| formula | space group | measured | functional | V/N [Å³/atom] |
|---|---|---|---|---|
| La$_{2}$TiVO$_{6}$ | P2$_{1}$/c | - | DFT-r2SCAN | 12.3 |
| Ti4AuB7 | P-3m1 | - | DFT-r2SCAN | 9.6 |
| NiZr(BO3)2 | R-3 | - | r²SCAN+U | 9.8 |
| Li$_{4}$Pb | I4/m | - | r²SCAN+rVV10 | 18.7 |
| Mg$_{23}$OsMo$_{8}$O$_{48}$ | R3 | - | DFT-HSE06 | 10.4 |
| NiCoTe$_{4}$ | P2/m | - | DFT-r2SCAN | 22.7 |
| Li3Ba4CuAs4 | P63/mmc | - | DFT-r2SCAN | 26.7 |
| Tl2SiO5 | Pnnm | - | DFT-r2SCAN | 15.6 |
| HoInTe$_{2}$ | R$\bar{3}$m | - | r²SCAN+rVV10 | 32.8 |
| Hf$_{6}$CN$_{5}$ | C2/m | - | DFT-r2SCAN | 11.8 |
| Mg$_{2}$Ir$_{2}$Ga | I4/mmm | - | DFT-r2SCAN | 15.5 |
| Ba$_{2}$Sc$_{2}$(B$_{2}$O$_{5}$)(BO$_{3}$)$_{2}$ | P$\bar{1}$ | Ba2Sc2(B2O5)(BO3)2 (C2/c): volume 12.30 Å³/atom (diffraction) | PBE0 | 12.4 |
| K$_{3}$Ta(O$_{2}$)$_{4}$ | I$\bar{4}$2m | - | r²SCAN+rVV10 | 14.6 |
| Cs$_{3}$Mo$_{3}$(PO$_{4}$)(SO$_{4}$)$_{5}$ | P1 | - | r²SCAN+U | 16.0 |
| Ni$_{6}$V$_{2}$O$_{9}$ | P$\bar{3}$1c | - | DFT-HSE06 | 9.6 |
| Sc$_{4}$Ta$_{3}$C$_{7}$ | R$\bar{3}$m | - | DFT-PBEsol | 11.6 |
| alpha-NbPd$_{3}$ | - | volume 14.90 Å³/atom (diffraction) | DFT-r2SCAN | 15.3 |
| Mg$_{4}$TeSe$_{3}$ | P$\bar{3}$m1 | - | r²SCAN+rVV10 | 21.7 |
| Mn2GaB2 | Cmmm | - | DFT-r2SCAN | 10.0 |
| Cs3Li2GeAsP2 | Cm | - | rev-vdW-DF2 | 27.8 |
| SrNb$_{8}$O$_{14}$ | Pbam | volume 12.34 Å³/atom (diffraction) | DFT-r2SCAN | 12.3 |
| Cs$_{4}$Zr$_{5}$O$_{12}$ | P6$_{3}$/mmc | - | r²SCAN+rVV10 | 17.1 |
| NiCu$_{4}$Ge | P2$_{1}$/m | - | DFT-r2SCAN | 11.7 |
| TiSn2O4 | P42/mbc | - | DFT-PBEsol | 15.2 |